First-principles data

Calculations on zirconium nitride iodide (space group P4/nmm) with HSE06+D3(BJ) yield a computed smallest direct gap of 2.755 eV. With DD-RSH-CAM, we obtain for InGa2N3 (space group I-4m2) (remark: doubtful: the k-mesh, or the interpolation on it, may be too coarse) a computed smallest direct gap of 1.807 eV. Calculations on krypton (space group Pm-3n) (P = 6 GPa) with HSE06+D3 yield a computed smallest direct gap of 8.548 eV. When Kr (solid, Fm-3m) at ambient pressure is measured, the band gap is 11.7 eV (20 K, optical absorption). With LC-ωPBE, we obtain for beta-zinc molybdenum oxide a computed smallest direct gap of 9.229 eV. In experiments on it, the band gap is 3.22 eV (wolframite). With HSE06, we obtain for silver tetrathiotungstate (space group I-42m) ([100] axis strained uniaxially by +1%) a computed smallest direct gap of 2.477 eV. With GW (G₀W₀@r2SCAN), we obtain for LaSeO3F (space group P-1) ([001] axis strained uniaxially by -1.5%) a computed smallest direct gap of 7.085 eV. Calculations on argon (space group Pm-3n) (P = 3 GPa) with RS-DDH yield a computed smallest direct gap of 13.41 eV. In the lab, Ar (solid, Fm-3m) at ambient pressure shows a band gap of 14.16 eV (4.2 K, exciton absorption series limit). With HSE06, we obtain for InAl2P2Sb (space group P3m1) (remark: doubtful) a computed smallest direct gap of 0.335 eV. With HSE06, we obtain for SrTiV2O8 (space group P-3m1) (using the SrHfV2O8 cell parameters) a computed smallest direct gap of 3.760 eV. Calculations on cubic barium difluoride (space group Fm-3m) ((110) biaxial strain, ε = -1.6%) with DD-PBE0 yield a computed smallest direct gap of 11.53 eV. Experiment gives unstrained BaF2 (fluorite, Fm-3m) a smallest direct gap of 11.0 eV (single crystal, Γ15-Γ1 interband transition, above exciton peak, reflection spectra). Calculations on silicon ditelluride (space group Ibam) ((001) biaxial strain, ε = -0.75%) with SCAN yield a computed smallest direct gap of 0.503 eV. With M06-SX, we obtain for ordered WSe1.5Te0.5 (space group P3m1) a computed smallest direct gap of 1.601 eV. With GW (G₀W₀@PBE), we obtain for HfSn2S5Se (space group Cm) ([001] axis strained uniaxially by -3%) a computed smallest direct gap of 1.637 eV. With LDA, we obtain for HfSnO4 (space group Pmmm) a computed smallest direct gap of 2.141 eV. With ωB97X, we obtain for Mg2OS (space group Pmmn) (at 4 GPa) a computed smallest direct gap of 9.428 eV. Calculations on aluminum(III) oxide (space group R3m) with PBEsol yield a computed smallest direct gap of 4.048 eV. In experiments on Al2O3 (alpha (corundum), R-3c), the optical gap is 8.7 eV (optical absorption). With r2SCAN, we obtain for HfZrO4 (space group C2/m) (on the lattice of HfTiO4) a computed smallest direct gap of 5.061 eV. Calculations on K2PbHfTe4 (space group P2/m) with r2SCAN+rVV10 yield a computed smallest direct gap of 0.651 eV. Calculations on plumbic oxide (space group I4/m) ([110] axis strained uniaxially by -4.5%) with DSH+SOC yield a computed smallest direct gap of 2.469 eV. With HSE06+D3(BJ), we obtain for magnesium metastannate (space group P2_1/m) ((001) biaxial strain, ε = -1.5%) a computed smallest direct gap of 3.400 eV, a strain energy of 2.923 meV/atom and a mean biaxial stress (tension positive) of -2.405 GPa. With PBEsol, we obtain for CaHfGeO5 (space group C2/c) (+3% biaxial strain in the (001) plane) a computed smallest direct gap of 3.465 eV. Calculations on Mg2Zn2S3Te (space group P3m1) (at 4 GPa) with HSE06 yield a computed smallest direct gap of 1.163 eV. Calculations on Cu2CdGeSSe3 (space group Cm) with LDA (remark: doubtful: the gap is so narrow that the bands may be crossed or inverted) yield a computed smallest direct gap of 0.029 eV. Calculations on ordered Sc0.625Ga0.375N (space group P4mm) with LDA yield a computed smallest direct gap of 0.276 eV. With r2SCAN+rVV10, we obtain for ordered Sr0.5Ca0.5O2 (space group C2) a computed smallest direct gap of 4.000 eV. Calculations on ordered In0.125Al0.875N (space group P3m1) (using the GaAl7N8 cell parameters) with HISS+SOC yield a computed smallest direct gap of 3.439 eV. With DD-PBE0+SOC, we obtain for barium metaniobate (space group C2/m) a computed smallest direct gap of 5.965 eV. Experimentally, BaNb2O6 (C2221) has a band gap of 3.84 eV (powder, diffuse reflectance). With r2SCAN, we obtain for zinc-blende AlP (space group F-43m) (-0.5% biaxial strain in the (110) plane) a computed smallest direct gap of 3.971 eV. Experimentally, unstrained AlP (F-43m) has a smallest direct gap of 3.55 eV (300 K). With DD-r2SCANH, we obtain for ordered Mg0.6Zn0.4O (space group C2/m) a computed smallest direct gap of 6.338 eV. With r2SCANh, we obtain for In2Ga2PSb3 (space group P3m1) a computed smallest direct gap of 0.350 eV. With HSE06, we obtain for MgHgZn2Te4 (space group P3m1) (-3% biaxial strain parallel to (0001), zero out-of-plane strain) a computed smallest direct gap of 1.413 eV, a strain energy of 18.65 meV/atom and a mean biaxial stress (tension positive) of -3.338 GPa. With GFN1-xTB (tight binding), we obtain for anatase TiO2 (space group I41/amd) (+1.5% uniaxial strain along [100], other dimensions held) a computed smallest direct gap of 1.735 eV. Experiment gives unstrained TiO2 (anatase, I41/amd) a smallest direct gap of 3.5 eV.